Computed values

Task: estimate the r²SCAN result for KGdS2 in R-3m.
Answer: max. atomic spin moment m_s 7.003 Bohr magnetons

Task: estimate the MS-B86bl result for PtB (10-10) in P-3m1 (10.6 Å thick layer).
Answer: computed band gap 0.00 eV

Task: estimate the HSE06 result for the Ge_{C} defect in TlBC4N4 in C2/c (1 out of 16).
Answer: computed largest eigenvalue gap in the neighborhood of the Fermi level 3.817 eV and computed electronic gap between occupied and empty levels 3.817 eV

Task: estimate the MACE-MPA-0 (machine-learned potential) result for the (11-20) surface of Zr4C3P in R-3m (6.7 Å film).
Answer: surface formation energy 2.41 J/m^2

Q: What does HSE06 give for Al2B3As3Sb2 (010) in Imm2 (5.6 Å thick layer) (remark: doubtful: the cells may differ in a second way, such as a distortion that only some of them made, so their differences needn't come from the stated change)?
A: The electronic density of states near the Fermi level (within about 0.2 eV) is 0.253 states/eV per atom.

Task: estimate the rev-vdW-DF2 result for the Ru_{Zr}^{×} defect (site 3 of 3) in Zr5Ru6Al in Immm (simulation box of 24 atoms).
Answer: electronic density of states near the Fermi level (within about 0.4 eV) 0.535 states/eV per atom

Task: estimate the r²SCAN result for the Pb_{Ge} defect in Mg3Sc3CuGe2 in P31m (1 out of 6).
Answer: lattice parameter a 7.044 Å, lattice parameter c 4.064 Å, mean dopant-site bond length (CN = 9) 2.943 Å and per-atom volume change ΔV/V_0 2.448 %

Task: estimate the PBEsol result for Ti substituting for Ta in ScTa2Al4 in I4/mmm (1 in 8).
Answer: electronic density of states near the Fermi level (within about 0.4 eV) 0.526 states/eV per atom

Q: What does r²SCAN give for the (11-20) surface of TlAsF6 in R-3 (7.6 Å film)?
A: The VBM depth below vacuum is 9.15 eV.

Q: What does HSE06 give for Zr4NbPd3 (110) in P4/mmm (12.0 Å thick layer)?
A: The computed band gap is 0.00 eV.

Q: What does r2SCAN+rVV10 give for a sheet of BiSb2GaSe6 in Cm (1-layer) (remark: doubtful: it includes the strain energy of another functional's geometry)?
A: The formation energy from the elements is -0.29 eV/atom.

Q: What does MS-B86bl give for Li2CaAg2P2 (10-11) in R-3m (7.3 Å thick layer)?
A: The computed lowest direct bandgap is 0.508 eV.

Q: What does PBEsol give for the Hg_{Al} defect in Heusler MnFe2Al (1 out of 8) (remark: not the ground state)?
A: The electronic density of states near the Fermi level (within about 0.4 eV) is 1.059 states/eV per atom, the spin polarisation of the electronic states near the Fermi level is 62.37 %, the net spin magnetization integrated over the cell is 15.66 Bohr magnetons and the max. atomic spin moment m_s is 2.286 Bohr magnetons.

Q: What does mBEEF give for RbPbTlBr6 (11-20) in P312 (11.3 Å thick layer)?
A: The VBM depth below vacuum is 7.16 eV.

Task: estimate the LDA result for YHfIr2 in Immm.
Answer: electronic density of states near the Fermi level (within about 0.4 eV) 0.643 states/eV per atom

When Zr2N2S (P-3m1) is measured, a = 3.605, c = 6.421 Å (powder, diffraction).
Task: estimate the HSE06 result for alpha-Zr2N2S.
Answer: lattice parameter a 3.604 Å, lattice parameter c 6.411 Å, ρ 5.585 g cm⁻³, mean nearest-neighbour (NN) spacing 2.266 Å and shortest interatomic distance d_min 2.128 Å